Computed values

Q: What does hybrid DFT (HSE06) give for tetragonal Sn<sub>2</sub>MgBeAs<sub>4</sub> (I-42m, tetragonal)?
A: The volume is 24.6 Å³ per atom.

Task: estimate the DFT (r2SCAN) result for SnPbIn2KRb (Imm2, #44).
Answer: volume 35.5 Å³ per atom

Task: estimate the DFT-PBEsol result for AlBN2 (P3m1) (at 5 GPa).
Answer: volume 8.1 Å³ per atom

Task: estimate the Vashishta (force field) result for wurtzite InP (P63mc) (-0.8% biaxial strain in the (11-20) plane).
Answer: volume 25.6 Å³ per atom
Experimentally, unstrained InP (F-43m) has a volume of 25.27 Å³/atom (diffraction).

Q: What does vdW-DF3-opt1 give for monoclinic AuV (P2/m, monoclinic)?
A: The volume is 15.0 Å³ per atom.

Task: estimate the hybrid DFT (HSE06) result for orthorhombic SrO<sub>2</sub> (Immm, orthorhombic).
Answer: volume 15.3 Å³ per atom
Measurements on SrO2 (I4/mmm) find a volume of 13.76 Å³/atom (diffraction).

Task: estimate the r²SCAN-L result for InNbCu4 (F-43m) (remark: doubtful).
Answer: volume 14.2 Å³ per atom

Task: estimate the hybrid DFT (HSE06) result for hexagonal CuNiSr<sub>2</sub>Sb<sub>2</sub> (P-6m2, hexagonal).
Answer: volume 25.9 Å³ per atom

Task: estimate the WC result for tetragonal AuRb<sub>2</sub>I (P4/mmm, tetragonal).
Answer: volume 37.4 Å³ per atom

Task: estimate the DFT (LDA) result for rhombohedral ordered Cd<sub>0.2</sub>Zn<sub>0.8</sub>Se<sub>0.2</sub>Te<sub>0.8</sub> (R3m, rhombohedral).
Answer: volume 27.4 Å³ per atom

Task: estimate the PBEsol+SOC result for cubic CdSe (Fm-3m, cubic).
Answer: volume 22.3 Å³ per atom
As measured, CdSe (P63mc) has a volume of 28.05 Å³/atom (diffraction).

Task: estimate the DFT-PBEsol result for rhombohedral ordered RuGe<sub>0.25</sub>Si<sub>0.75</sub> (R3, rhombohedral).
Answer: volume 13.2 Å³ per atom

Q: What does MS-B86bl give for cubic Pt<sub>4</sub>LaCa (F-43m, cubic)?
A: The volume is 19.1 Å³ per atom.

Task: estimate the PET-OMat-S (machine-learned potential) result for tetragonal ZnCa<sub>2</sub> (I4/mcm, tetragonal) (remark: doubtful: it relaxed to a cell whose proportions differ from the given one's by over 8%).
Answer: volume 30.9 Å³ per atom

Q: What does PET-OMAD-S (machine-learned potential) give for Heusler AlPd<sub>2</sub>Hf?
A: The volume is 16.0 Å³ per atom.

Q: What does SOGGA11 give for monoclinic ZnPdRhCa<sub>2</sub> (Cm, monoclinic)?
A: The volume is 22.3 Å³ per atom.

Q: What does r²SCAN+SOC give for trigonal BaSi<sub>2</sub> (uniaxial [11-20] strain of -2.4%)?
A: The volume is 25.3 Å³ per atom.
As measured, unstrained BaSi2 (P-3m1) has a volume of 25.20 Å³/atom (diffraction).

Task: estimate the r²SCAN+rVV10 result for tetragonal Al<sub>2</sub>Ni<sub>3</sub>PdHf<sub>2</sub> (P-4m2, tetragonal).
Answer: volume 14.3 Å³ per atom

Task: estimate the optB88-vdW result for trigonal ordered Nb<sub>0.5</sub>Ta<sub>0.5</sub>SiC<sub>2</sub> (P3m1, trigonal) (uniaxial [11-20] strain of -1.6%).
Answer: volume 12.3 Å³ per atom

Q: What does DFT-PBEsol give for Na4RaP2 (R-3m)?
A: The volume is 25.7 Å³ per atom.

Task: estimate the HISS result for CdRhF6 (R-3).
Answer: volume 14.9 Å³ per atom

Q: What does optB88-vdW give for orthorhombic Ag<sub>5</sub>Ti<sub>3</sub> (Amm2, orthorhombic)?
A: The volume is 17.3 Å³ per atom.

Task: estimate the DFT (r2SCAN) result for NaKTe (F-43m).
Answer: volume 39.3 Å³ per atom
Measurements on NaKTe (Pnma) find a volume of 33.78 Å³/atom (diffraction).

Q: What does DFT (r2SCAN) give for BaGeO3 (P212121)?
A: The volume is 17.1 Å³ per atom.